{"formula": "ZrSiS", "sg": "No. 129", "xc": "WC", "remark": "without LO-TO splitting", "highest-frequency Γ mode without LO–TO splitting [cm⁻¹]": 362, "expt.": "highest zone-centre phonon 347 cm⁻¹ (tetragonal PbFCl-type, single crystal, 300 K, Raman spectroscopy)"}
{"formula": "InGa5Al2P2As6", "sg": "No. 42", "xc": "HSE", "theoretical VBM–CBM gap [eV]": 1.6}
{"formula": "Bi5As4Te", "sg": "No. 71", "case": "pressure: 1 GPa", "xc": "GGA-PBEsol", "DOS within ~0.2 eV of E_F [states/eV per atom]": 0.343}
{"formula": "LaInCl6", "sg": "No. 15", "case": "lattice parameters set to YInCl6 values", "xc": "HSE06+D3(BJ)", "theoretical VBM–CBM gap [eV]": 5.0}
{"formula": "Pb3Sn2Se5", "sg": "I4/mmm", "case": "+1% biaxial strain in the (001) plane", "xc": "MACE-MPA-0 (machine-learned potential)", "cell volume per atom [Å^3/atom]": 30}
{"formula": "C4H8N2S2", "sg": "No. 15", "xc": "M06-SX", "theoretical min. direct gap [eV]": 5.529}
{"formula": "AlB2N2Sb", "sg": "No. 44", "xc": "RPA@r2SCAN", "remark": "doubtful: it includes the strain energy of another functional's geometry", "E_f [eV/atom]": -0.4}
{"formula": "Ba3Mg4La", "sg": "P4/mmm", "xc": "r²SCAN", "cell parameter a [Å]": 4.231, "unit-cell parameter c [Å]": 17.34, "mass density [g cm⁻³]": 3.467, "average nearest-neighbor distance [Å]": 3.650}
{"formula": "CrRePt6", "sg": "No. 123", "xc": "rMS-RPBEl", "E_f [eV/atom]": -0.2}
{"formula": "La6BiSe8", "sg": "No. 225", "xc": "PET-OMat-S (machine-learned potential)", "bulk modulus K [GPa]": 51}
{"formula": "Nb2Ni", "sg": "No. 129", "xc": "SevenNet-l3i5 (machine-learned potential)", "cell volume per atom [Å^3/atom]": 16}
{"formula": "SrMgSCl2", "sg": "No. 10", "xc": "rVV10", "bulk modulus K [GPa]": 28}